Calculated properties

## ordered Mg0.75Zn0.25Se (space group I-42m, tetragonal)
G0W0 with the Wannier-Mott model (from r²SCAN) results
remark: with the binding by the Wannier-Mott model
calculated optical gap by G0W0 and the Bethe-Salpeter equation: 3.91 eV
energy of the lowest direct exciton by G0W0 and the Bethe-Salpeter equation: 3.91 eV

## zinc-blende ZnSe
G0W0 with the Wannier-Mott model (from r²SCAN) results
remark: with the binding by the Wannier-Mott model
calculated optical gap by G0W0 and the Bethe-Salpeter equation: 2.72 eV
energy of the lowest direct exciton by G0W0 and the Bethe-Salpeter equation: 2.72 eV
experiment: band gap = 2.58 eV (298 K, direct)

## Rb3ThF7 (space group Cm, monoclinic)
G0W0 with the Bethe-Salpeter equation (from r²SCAN) results
calculated optical gap by G0W0 and the Bethe-Salpeter equation: 8.74 eV
energy of the lowest direct exciton by G0W0 and the Bethe-Salpeter equation: 8.76 eV
calculated binding energy of the exciton that the optical gap counts: 1.46 eV

## LiCaMgSiN3 (space group C2/m, monoclinic)
G0W0 with the Bethe-Salpeter equation (from r²SCAN) results
remark: estimated for the indirect exciton, with the direct one at 4.71 eV
calculated optical gap by G0W0 and the Bethe-Salpeter equation: 4.21 eV
experiment: LiCaMgSiN3 (C2/m): band gap = 4.6 eV (powder, doped, UV/vis reflectance edge)

## KSi3As3 (space group Pbam, orthorhombic)
G0W0 with the Wannier-Mott model (from r²SCAN) results
remark: with the binding by the Wannier-Mott model
calculated optical gap by G0W0 and the Bethe-Salpeter equation: 2.29 eV
energy of the lowest direct exciton by G0W0 and the Bethe-Salpeter equation: 2.33 eV

## K2TeO3 (space group P-3, trigonal)
G0W0 with the Bethe-Salpeter equation (from r²SCAN) results
remark: estimated for the indirect exciton, with the direct one at 4.78 eV
calculated optical gap by G0W0 and the Bethe-Salpeter equation: 4.55 eV

## Bi2MoO6 (space group Pca21, orthorhombic)
G0W0 with the Bethe-Salpeter equation (from r²SCAN) results
calculated optical gap by G0W0 and the Bethe-Salpeter equation: 3.26 eV
energy of the lowest direct exciton by G0W0 and the Bethe-Salpeter equation: 3.31 eV
calculated binding energy of the exciton that the optical gap counts: 0.47 eV
experiment: band gap = 2.7 eV (direct, approximate)

## O3-NaScO2 (space group R-3m)
G0W0 with the Bethe-Salpeter equation (from r²SCAN) results
remark: estimated for the indirect exciton, with the direct one at 6.37 eV
calculated optical gap by G0W0 and the Bethe-Salpeter equation: 5.67 eV

## LiBS3 (space group Pnma)
G0W0 with the Bethe-Salpeter equation (from r²SCAN) results
remark: estimated for the indirect exciton, with the direct one at 2.71 eV
calculated optical gap by G0W0 and the Bethe-Salpeter equation: 2.51 eV

## mullite-type Bi2Al4O9
G0W0 with the Bethe-Salpeter equation (from r²SCAN) results
calculated optical gap by G0W0 and the Bethe-Salpeter equation: 4.40 eV
energy of the lowest direct exciton by G0W0 and the Bethe-Salpeter equation: 4.40 eV
binding energy of the lowest singlet exciton on G0W0's levels: 0.409 eV

## ordered Sc0.5In0.5N (space group Pmc21, orthorhombic)
G0W0 with the Bethe-Salpeter equation (from r²SCAN) results
remark: estimated for the indirect exciton, with the direct one at 3.01 eV
calculated optical gap by G0W0 and the Bethe-Salpeter equation: 2.61 eV

## Mg2CdZnSe4 (space group I-42m)
G0W0 with the Wannier-Mott model (from r²SCAN) results
remark: with the binding by the Wannier-Mott model
calculated optical gap by G0W0 and the Bethe-Salpeter equation: 3.24 eV
energy of the lowest direct exciton by G0W0 and the Bethe-Salpeter equation: 3.24 eV

## GaAlN2 (space group Pmc21)
G0W0 with the Wannier-Mott model (from r²SCAN) results
remark: with the binding by the Wannier-Mott model
calculated optical gap by G0W0 and the Bethe-Salpeter equation: 4.75 eV
energy of the lowest direct exciton by G0W0 and the Bethe-Salpeter equation: 4.75 eV

## TlThF5 (space group P21/c, monoclinic)
G0W0 with the Bethe-Salpeter equation (from r²SCAN) results
calculated optical gap by G0W0 and the Bethe-Salpeter equation: 6.44 eV
energy of the lowest direct exciton by G0W0 and the Bethe-Salpeter equation: 6.46 eV
calculated binding energy of the exciton that the optical gap counts: 1.29 eV

## α-Li3BN2
G0W0 with the Bethe-Salpeter equation (from r²SCAN) results
remark: estimated for the indirect exciton, with the direct one at 5.48 eV
calculated optical gap by G0W0 and the Bethe-Salpeter equation: 4.95 eV